PBEsol predicts that BaCaSn2O6 in Amm2 has an E_form of -2.24 eV atom⁻¹.
PBEsol predicts that Na12In2CuAgO8 in Amm2 (remark: doubtful: it includes the strain energy of another functional's geometry) has an E_form of -1.07 eV atom⁻¹.
r2SCAN predicts that Y2InGaS6 in P-6m2 (at 3 GPa) has a calculated electronic band gap of 0.79 eV.
PBE gives a free-standing 2D crystal of TaAsCl (+3.2% uniaxial strain along a shortest lattice vector, other dimensions held) (remark: without LO-TO splitting) a maximum zone-center phonon frequency (no LO-TO splitting) of 295 cm⁻¹.
PBEsol gives MgY2NiCu in Cmmm an a-axis lattice constant of 10.49 Å, a lattice constant b of 10.69 Å, a lattice constant c of 3.597 Å, a calculated density of 5.342 g/cm^3 and an average nearest-neighbor distance of 2.729 Å.
PBE predicts that fcc titanium has a cell volume per atom of 17.3 Å3/atom. In the lab, Ti (P63/mmc) shows a volume of 17.64 Å³/atom (diffraction).
PET-OMat-S (machine-learned potential) predicts that Ti3Mo3Al2C4 in P3m1 has a C44 of 130.7 GPa, a Poisson's ratio (Voigt–Reuss–Hill average) of 0.235, a longitudinal sound velocity vl (polycrystalline) of 7.511 km/s, a transverse elastic wave velocity in the polycrystal of 4.418 km/s and a Debye temperature from elastic constants of 627.9 K.
PBEsol predicts that SnSi3Ge4 in I-42m has an a-axis lattice constant of 5.678 Å, a lattice constant c of 11.33 Å, a calculated density of 4.488 g/cm^3, an average nearest-neighbor distance of 2.425 Å, a smallest first-neighbour distance of tin of 2.604 Å and a maximum first-shell bond length around tin of 2.604 Å.
r2SCAN predicts that MgCu6Zn in P4/mmm (-0.8% biaxial strain in the (110) plane) has a perpendicular strain ε⊥ along the (110) normal of 0.622 %.
MACE-MPA-0 (machine-learned potential) gives CoAgAl2 in P4/mmm (remark: not the ground state) a polycrystalline shear modulus in the Voigt-Reuss-Hill approximation of 51.76 GPa, a VRH-averaged elastic modulus E of 137.9 GPa, a C11 of 227.6 GPa, a C12 of 60.23 GPa, a C13 of 125.1 GPa and a C33 of 154.7 GPa.
PBE predicts that a free-standing 2D crystal of vanadium disulfide has a net magnetic moment μ of 0.32 μB/atom.
PET-OMAD-S (machine-learned potential) predicts that Mg4PBr5 in P-62m has an E_form of -1.26 eV atom⁻¹.
HSE06@PBE gives SnSi3O8 in P3 (-3% biaxial strain in the (0001) plane) a calculated electronic band gap of 5.33 eV.
PBE0@PBE gives Ga3AlP3As in Amm2 (-2.4% uniaxial strain along [100]) a calculated direct band gap of 2.644 eV.
r2SCAN+D3(BJ)-ATM gives alpha-V2O5 in Pmmn an E_form of -2.46 eV atom⁻¹. Experiment gives it a formation enthalpy of -373 kcal/mol (298 K).
PET-OMAD-S (machine-learned potential) gives NbZrSi2O8 in I-4m2 (-3% biaxial strain in the (110) plane) a cell volume per atom of 10.5 Å3/atom.
PBE gives GeSi2N4 in Pm (+1.5% biaxial strain in the (100) plane) an electron effective mass m* of 0.39 mₑ.
PBE+D3(BJ) predicts that TaMoS4 in P-6m2 has a cell volume per atom of 18.0 Å3/atom.
PBE+U predicts that triple perovskite Sr3NiTa2O9 has a cell volume per atom of 13.2 Å3/atom.
SevenNet-0 (machine-learned potential) predicts that GeSi3 in P2/m (-1.6% biaxial strain in the (100) plane) has a cell volume per atom of 20.7 Å3/atom.
PBEsol predicts that 2H-germanium (+1% uniaxial strain along [11-20]) has an average Poisson strain of -0.197 %.
PBEsol gives Zr2Mo2InTe8 in Imm2 (+1% biaxial strain in the (001) plane, other dimensions held) a density of states within about 0.4 eV of the Fermi energy of 0.377 states/eV per atom and a largest local spin magnetic moment μ_spin of 0.001 Bohr magnetons.
PBEsol predicts that WMoSi4 in P2 (+1% biaxial strain in the (100) plane) has an E(ε) − E(0) of 4.203 meV atom⁻¹ and an average of the two in-plane principal stresses (tension taken as positive) of 5.039 GPa.
LDA gives 3C-germanium carbide (-0.75% biaxial strain in the (110) plane) a calculated direct band gap of 3.752 eV.